Calculated properties

SevenNet-l3i5 (machine-learned potential) predicts that Cu1 Nb6 Ni1 in Pm-3, no. 200 has an average volume per atom of 16.8 Å3/atom.
r²SCAN gives Ni1 Si1 V1 in Pnma, no. 62 ((010) in-plane biaxial strain of -3%) an average volume per atom of 11.7 Å3/atom.
GGA-PBEsol gives SrCu3InO4 in Ama2 an average volume per atom of 13.2 Å3/atom.
r²SCAN gives Sn6SSe3Te2 in P3m1 an average volume per atom of 28.9 Å3/atom.
r²SCAN gives LaLuCu2O6 in R32 (at 4 GPa) an average volume per atom of 10.8 Å3/atom.
r²SCAN predicts that As1 Ba1 F1 Hg1 in P4/nmm, no. 129 has an average volume per atom of 23.4 Å3/atom.
In the lab, Br4 C1 (C2/c) shows a volume of 31.88 Å³/atom (diffraction). PET-OMAD-S+D3(BJ) (machine-learned potential) predicts that Br4 C1 in I-42m, no. 121 has an average volume per atom of 26.8 Å3/atom.
MACE-MPA-0 (machine-learned potential) gives Cd1 Mn1 S2 in Cm, no. 8 an average volume per atom of 24.3 Å3/atom.
r²SCAN gives H1 I1 Mn1 O1 in Cmc21, no. 36 an average volume per atom of 17.0 Å3/atom.
r²SCAN predicts that Pb1 Rh1 Sc3 Si1 Y3 in P-6, no. 174 has an average volume per atom of 24.0 Å3/atom.
rev-vdW-DF2 gives O4 Ru1 in C2/c, no. 15 (under 1.5 GPa) an average volume per atom of 14.0 Å3/atom.
vdW-DF-cx gives Ag1 Br6 Cs2 Cu1 in I4/mmm, no. 139 an average volume per atom of 29.9 Å3/atom.